Simulation summary

Formula  Space group  Case  Method  Remark  Result  observed
(11-20) HgZnTe2 surface  R3m, no. 160  film 11.3 angstroms in thickness  Stillinger-Weber (force field)  -  surface energy 0.54 J/m²  -
rock-salt ZnO  Fm-3m  neutral Zn vacancy, 54-atom cell  DFT-PBEsol  doubtful: the moment doesn't fit the electron count, so bands are partly filled on this k-mesh  calculated widest gap near the Fermi level 1.025 eV; calculated gap between filled and empty levels 0.000 eV  undoped ZnO (P63mc): band gap = 3.4 eV
HfZr2N3  P21/m, no. 11  -  DFT-PBE  -  shortest distance between two atoms 2.245 Å  -
(100) NaAlSi surface  P4/nmm, no. 129  film 4.1 angstroms in thickness  AM05  -  electron affinity 2.32 eV  -